Computed values

crystal  symmetry  system  functional  remark  result  expt.
AcSn$_2$Br$_7$  P2$_1$/m  -  HSE06 hybrid DFT  -  calculated band-gap energy 3.39 eV  -
CsNbBr$_6$  F$\bar{4}$3m  -  r²SCAN+rVV10  -  bulk modulus B 11 GPa  -
MnTeO$_3$  Cc  -  r²SCAN+U  -  calculated density 4.90 g/cc; signed distance to the hull of all other phases (positive above) 80 meV per atom  -
ScTeCl  Pmmn  -  r²SCAN+rVV10  -  V/N 28.7 Å3/atom  -
Bi$_3$ThO$_4$F$_5$  P2$_1$/m  compare: mixture  LDA against the same mixture  -  LDA energy relative to the mixture of competing phases 32 meV per atom  -
Ba3Y2Sc2O9  R-3  -  GGA-PBE  -  V/N 15.8 Å3/atom  -
U$_7$Sn$_2$B$_{10}$  P$\bar{3}$m1  -  GGA-PBE  -  V/N 13.6 Å3/atom  -
Y$_2$S$_3$  Pnma  -  r²SCAN+rVV10  -  G 47 GPa; Young's modulus 119 GPa  -
La$_3$SbSe$_2$  P6$_3$/mmc  -  r²SCAN+rVV10  -  V/N 30.3 Å3/atom  -
CaSn(BO3)2  P63/m  -  r2SCAN meta-GGA  -  V/N 11.1 Å3/atom  CaSn(BO3)2 (R-3): volume 10.96 Å³/atom (diffraction)
K2HfTe3  C2/m  -  GGA-PBE  -  calculated min. direct gap 1.35 eV  -
CaLa$_3$Co$_3$C$_3$  Amm2  -  r2SCAN meta-GGA  -  V/N 20.7 Å3/atom  -
NaCdMoF$_6$  P321  -  r²SCAN+U  the magnetic order is undecided  total magnetic moment per atom 0.11 Bohr magnetons per atom  -
Li3OsO4  I4/mmm  -  r2SCAN meta-GGA  -  formation energy per atom -1.71 eV/atom  -
SrSnN$_2$  I$\bar{4}$2d  -  GGA-PBE  -  formation energy per atom -0.31 eV/atom  -
YCuBeSi$_2$  I$\bar{4}$m2  -  GGA-PBE  -  G 52 GPa; Young's modulus 136 GPa  -
Cr$_2$OsO$_6$  P4$_2$/mnm  -  r²SCAN+rVV10  -  V/N 9.9 Å3/atom  -
Zr$_3$Si$_2$O$_4$  I4/mmm  -  GGA-PBE  -  G 80.9 GPa; Young's modulus 209 GPa  -
MnAs  F-43m  -  r2SCAN meta-GGA  -  max. atomic moment 3.93 μB; μ$_{0M}$ 1.00 T; magnitude of the spin polarisation P at the Fermi energy 100 %; E(lowest non-FM order) − E(FM) 65 meV per magnetic atom  MnAs (NiAs type, P63/mmc): ordered moment 3.5 μB (powder, for Mn, 130 K, magnetic form factor extrapolated to zero scattering vector, neutron diffraction); MnAs (P63/mmc): saturation magnetisation 1.09 T (extrapolated to 0 K)
CaZn(CO$_3$)$_2$  R$\bar{3}$  -  r2SCAN meta-GGA  -  V/N 10.7 Å3/atom  -
Hg$_2$PtI$_6$  P$\bar{1}$  -  HSE06 hybrid DFT  -  calculated band-gap energy 1.87 eV  -
LaCuGa$_2$  Cmcm  -  r²SCAN+rVV10  -  calculated density 7.07 g/cc; signed distance to the hull of all other phases (positive above) 15 meV per atom; energy of cohesion 4.21 eV/atom; density of states at the Fermi energy 0.56 per eV per atom  -
NbPtGe  Pnma  -  r2SCAN meta-GGA  -  formation energy per atom -0.58 eV/atom  -
Li$_3$Ni$_4$F$_{18}$  R3  -  r²SCAN+U  -  V/N 10.4 Å3/atom  -
Cu2Mn8Se9  Cm  -  r2SCAN meta-GGA  -  max. atomic moment 4.25 μB; μ$_{0M}$ 0.00 T; E(lowest non-FM order) − E(FM) -127 meV per magnetic atom  -
wurtzite CuBr  -  -  r²SCAN+rVV10  -  total magnetic moment per atom 0.00 Bohr magnetons per atom  -
KPt$_4$BeAs$_2$  P4/mmm  -  r2SCAN meta-GGA  -  calculated density 10.81 g/cc; energy of cohesion 4.69 eV/atom; density of states at the Fermi energy 0.39 per eV per atom  -
LaSc$_4$Al$_5$  R$\bar{3}$m  no spin  r2SCAN meta-GGA  -  G 38 GPa; Young's modulus 98 GPa  -
LaBeCl5  C2/c  -  r²SCAN+rVV10  -  V/N 25.2 Å3/atom  -
ZrCl$_2$  Pnma  -  HSEsol  -  calculated min. direct gap 1.05 eV; calculated density 3.76 g/cc; signed distance to the hull of all other phases (positive above) 59 meV per atom  -
LiGaSi2N4  Pmn21  -  HSE06 hybrid DFT  -  calculated min. direct gap 5.22 eV; calculated density 3.98 g/cc  -
HfFe  Pm$\bar{3}$m  -  r2SCAN meta-GGA  -  calculated band-gap energy 0.00 eV  -